Simulation summary

hexagonal lanthanum indium oxide (P6$_3$/mmc), -2.4% biaxial strain in the (0001) plane by DFT (PBEsol) → calculated smallest direct gap 2.472 eV
tetragonal CsK$_3$H$_4$ (I4/mmm) by TASK → calculated smallest direct gap 5.018 eV
cubic TaIrSi (F$\bar{4}$3m), -4.5% uniaxial strain along [111] by DSH → calculated smallest direct gap 1.678 eV
Li2MgCdBiSb (Pmm2) by AM05 → calculated smallest direct gap 0.259 eV
rhombohedral BaLa$_2$TiO$_6$ (R3) by PBEsol+U → calculated smallest direct gap 3.714 eV
trigonal GaAl$_3$N$_4$ (P3m1), at 15 GPa by hybrid DFT (HSE06) → calculated smallest direct gap 5.256 eV [expt.: GaAl3N4 (alloy, P63mc): band gap 5.2 eV (film, doped, 295 K, photoluminescence)]
rhombohedral LiAl$_2$NbO$_6$ (R3) by hybrid DFT (HSE06) → calculated smallest direct gap 5.165 eV
InAl3N4 (Pm), +1% biaxial strain in the (010) plane by hybrid DFT (HSE06) → calculated smallest direct gap 3.200 eV
rhombohedral ZnAlPSe (R3m), +0.8% biaxial strain in the (0001) plane by DFT-LDA → calculated smallest direct gap 1.809 eV
tetragonal Ba$_2$PtH$_4$ (I4/mmm), on the lattice of Sr2PtH4 by B3PW91 → calculated smallest direct gap 3.068 eV
rhombohedral RbRhTe$_2$ (R3m) by LDA (VWN) → calculated smallest direct gap 0.675 eV
tetragonal Cu$_6$TaVTe$_8$ (P$\bar{4}$m2) by hybrid DFT (HSE06) → calculated smallest direct gap 1.621 eV, hole mass (harmonic mean over directions) 0.422 m_e